| crystal | symmetry | system | functional | remark | result | expt. |
|---|---|---|---|---|---|---|
| NiPtFeMn | P4mm | (110) facet, 5.7 Å film | DFT-r2SCAN | - | density of states within about 0.2 eV of the Fermi level 0.615 states/eV per atom; spin polarisation near the Fermi level -39.37 %; largest spin moment on one atom 4.106 μB | - |
| Au4Mn | I4/m | (110) facet, 9.1 Å film | DFT-r2SCAN | - | density of states within about 0.2 eV of the Fermi level 0.289 states/eV per atom; spin polarisation near the Fermi level -8.19 %; largest spin moment on one atom 4.234 μB | - |
| MoSi2 (molybdenum disilicide) | - | (001) surface slab, about 8 Å thick, with Al for the outermost Si | optB86b-vdW | - | density of states within about 0.2 eV of the Fermi level 0.715 states/eV per atom | - |
| NiGaS2Br2 | Pmm2 | sheet, 1 layer | rVV10 | doubtful | density of states within about 0.2 eV of the Fermi level 0.430 states/eV per atom; largest spin moment on one atom 0.095 μB | - |
| PdRh | P4/mmm | (110) facet, 11.5 Å film | revPBE | - | density of states within about 0.2 eV of the Fermi level 1.856 states/eV per atom | - |
| Zn (zinc) | - | (10-10) surface slab, about 11 Å thick, with In for the outermost Zn | PW91+SOC | - | density of states within about 0.2 eV of the Fermi level 0.343 states/eV per atom | - |
| ZnAu | P63/mmc | (10-10) facet, 10.2 Å film | DFT-PBEsol | - | density of states within about 0.2 eV of the Fermi level 0.173 states/eV per atom | - |
| Fe (iron) | Fm-3m | (001) facet, 18.7 Å film | DFT-PBEsol | doubtful | density of states within about 0.2 eV of the Fermi level 1.828 states/eV per atom | - |
| Mn3As2 | C2/m | - | DFT-r2SCAN | - | density of states within about 0.2 eV of the Fermi level 0.553 states/eV per atom; spin polarisation near the Fermi level 10.62 %; largest spin moment on one atom 3.277 μB | ordered moment = 4.48 μB (for Mn, give or take 0.13, the largest of four Mn sites, at 3 K, by neutron diffraction, on a powder) |
| Ga3Ir | P42/mnm | (100) facet, 9.7 Å film | DFT-r2SCAN | - | density of states within about 0.2 eV of the Fermi level 0.374 states/eV per atom | - |
| Ta2C (tantalum hemicarbide) | - | (10-10) surface slab, about 8 Å thick | DFT-PBE | - | density of states within about 0.2 eV of the Fermi level 0.836 states/eV per atom | - |
| rock-salt tantalum carbide | Fm-3m | - | DFT-PBEsol | - | density of states within about 0.2 eV of the Fermi level 0.315 states/eV per atom; mean Fermi velocity 9.583 10⁵ m/s | - |